First-principles data

Q: What does HSE06 hybrid DFT give for Al₃Ru in P4₂/mnm, tetragonal?
A: The computed bandgap is 0.5 eV.

Q: What does DFT (PBEsol) give for Ag2Sn in C2/c?
A: The mass per unit volume is 9.705 g/cm3, the average nearest-neighbour interatomic distance is 2.911 Å, the a-axis length is 8.879 Å, the lattice constant b is 5.078 Å, the c-axis length is 6.089 Å and the β (conventional cell) is 123.5 deg.

Task: estimate the DFT (PBEsol) result for RbKCa2As2 in P4mm.
Answer: directionally averaged long-wavelength refractive index 2.443

Q: What does HSE03 give for Zn₂Ag₂MgSr in P3̄m1, trigonal?
A: The electronic density of states near the Fermi level (within about 0.2 eV) is 0.367 states/eV per atom.

Q: What does r2SCAN meta-GGA give for SrHOBr in P3m1, trigonal?
A: The static k value is 8.

Q: What does HSE06 hybrid DFT give for InK₂CsCl₆ in R3, rhombohedral?
A: The computed bandgap is 5.2 eV.

Q: What does HISS give for InCu₂ in Cmcm, orthorhombic (at 2 GPa) (remark: without LO-TO splitting)?
A: The highest Γ-point phonon frequency is 204 cm-1.

Q: What does r2SCAN meta-GGA give for AlIn₅N₄As₂ in P3m1, trigonal?
A: The E_form is 0.0 eV/atom.

Q: What does DFT (PBEsol) give for zinc-blende ZnS in F-43m (-1% biaxial strain in the (111) plane)?
A: The wavenumber of the lowest-lying optical phonon at the Brillouin zone centre (negative if imaginary) is 285.0 cm-1, the directionally averaged lattice thermal conductivity κL at 300 K is 44.37 W m-1 K-1, the κL (⊥ c, 300 K) is 43.36 W m-1 K-1, the phonon thermal conductivity along the c-axis at 300 K is 46.38 W m-1 K-1 and the directionally averaged lattice thermal conductivity at 300 K without isotope scattering is 52.00 W m-1 K-1.
Experimentally, ZnS (cubic, F-43m) has a thermal conductivity of 27 W/(m K) (single crystal, undoped). Experimentally, unstrained ZnS (sphalerite, F-43m) has a thermal conductivity of 26.6 W/(m K) and a thermal conductivity of 26.6 W/(m K) (single crystal, 273 K).

Task: estimate the SevenNet-0 (machine-learned potential) result for K2PdF3Br in Amm2.
Answer: bulk elastic modulus 18 GPa

Q: What does DFT (PBEsol) give for Pb₂Cd₂SSe₃ in P3m1, trigonal?
A: The harmonic mean of the directional hole effective masses is 0.647 m_0.

Q: What does SevenNet-l3i5 (machine-learned potential) give for PtPb3SeTe3 in R3m (remark: doubtful: it relaxed to a cell whose proportions differ from the given one's by over 8%)?
A: The volume per atom is 30 A^3/atom.

Q: What does PBEsol+U give for HgZn3STe3 in P3m1?
A: The volume per atom is 27 A^3/atom.

Q: What does SevenNet-l3i5 (machine-learned potential) give for HgRh₂Nb in I4/mmm, tetragonal (remark: doubtful: it relaxed to a cell whose proportions differ from the given one's by over 8%)?
A: The volume per atom is 17 A^3/atom.

Task: estimate the DFT (PBEsol) result for Ni₃Co in I4/mmm, tetragonal.
Answer: total magnetic moment per atom 0.9 μ_B/atom
Measurements on Co0.25Ni0.75 (alloy, fcc, Fm-3m) find a saturation moment per atom of 0.876 μB (298 K).

Task: estimate the DFT (PBEsol) result for Ga4NP2Sb in P3m1 (-2% uniaxial strain along [1-100]).
Answer: wavenumber of the lowest-lying optical phonon at the Brillouin zone centre (negative if imaginary) 40.26 cm-1

Task: estimate the SevenNet-0 (machine-learned potential) result for GaHg₂CsSe₄ in I222, orthorhombic.
Answer: volume per atom 35 A^3/atom

Q: What does DFT (PBEsol) give for Nb5Pd in Cmmm (-2% biaxial strain in the (010) plane)?
A: The electronic density of states near the Fermi level (within about 0.2 eV) is 0.871 states/eV per atom, the strain energy is 11.94 meV per atom and the average in-plane stress (σxx + σyy)/2 (tensile > 0) is -5.528 GPa.

Task: estimate the PET-MAD-S 1.6 (machine-learned potential) result for Mo₂Ta₂CN in P3̄m1, trigonal.
Answer: volume per atom 13 A^3/atom

Task: estimate the EAM (force field) result for Pt₃Ta in Pm3̄m, cubic.
Answer: volume per atom 16 A^3/atom
Measurements on Pt3Ta (Pmmn) find a volume of 15.39 Å³/atom (diffraction).

Q: What does r²SCAN+rVV10 give for V₂Hf₂N₃ in I4/mmm, tetragonal?
A: The electronic density of states near the Fermi level (within about 0.2 eV) is 0.508 states/eV per atom.

Task: estimate the PET-MAD-S 1.6 (machine-learned potential) result for CaLaCuGa in F-43m.
Answer: longitudinal sound speed in the polycrystalline material 3.819 km/s, aggregate shear-wave velocity VS 2.092 km/s and elastic Debye temperature θD 239.6 K

Q: What does r2SCAN meta-GGA give for Pt₂Zr₃HfN₂ in P3m1, trigonal?
A: The mass per unit volume is 11.49 g/cm3, the average nearest-neighbour interatomic distance is 2.413 Å, the a-axis length is 3.275 Å, the c-axis length is 13.54 Å and the mean distance d_avg of the 12 nearest atoms from the Pt site is 3.046 Å.

Q: What does HSE06+D3 give for germanium(IV) fluoride in I4̄3m, cubic (at 2 GPa)?
A: The a-axis length is 5.211 Å, the mass per unit volume is 3.489 g/cm3, the average nearest-neighbour interatomic distance is 1.688 Å, the shortest Ge–X distance (X in the first shell) is 1.688 Å, the maximum distance from Ge to its first-shell neighbors is 1.688 Å and the volume strain εV is -13.84 %.
In the lab, GeF4 (I-43m) at ambient pressure shows a = 5.485 Å (diffraction) and a density of 3.148 g/cm³ (solid).

Task: estimate the r2SCAN meta-GGA result for PbZn3S4 in P-43m.
Answer: E_form -0.7 eV/atom

Q: What does HSE06 hybrid DFT give for Rb₃SeO₄H in P4̄3m, cubic?
A: The computed bandgap is 3.6 eV.

Task: estimate the PET-OMat-S (machine-learned potential) result for Sr3CuAg2As3 in R32.
Answer: wavenumber of the lowest-lying optical phonon at the Brillouin zone centre (negative if imaginary) 58.21 cm-1

Q: What does LAK give for TiPt6Pd in P4/mmm (-1% biaxial strain in the (001) plane)?
A: The electronic density of states near the Fermi level (within about 0.2 eV) is 0.830 states/eV per atom.

Q: What does r2SCAN meta-GGA give for Mg3HfTi2Ir3Al3 in Imm2?
A: The Γ-point frequency of the computational cell's topmost phonon branch is 404.2 cm-1 and the energy relative to the composition-weighted average of MgTiIrAl and MgHfIrAl in their F4̄3m forms is 2.693 meV per atom.

Task: estimate the HISS result for PdPt₂Y in P4/mmm, tetragonal.
Answer: computed bandgap 0.0 eV

Q: What does HSE06+D3(BJ) give for SiSSe in Cmmm, orthorhombic?
A: The computed bandgap is 3.1 eV.

Task: estimate the MACE-MPA-0 (machine-learned potential) result for ZnCa₄Ba in P4/mmm, tetragonal.
Answer: volume per atom 39 A^3/atom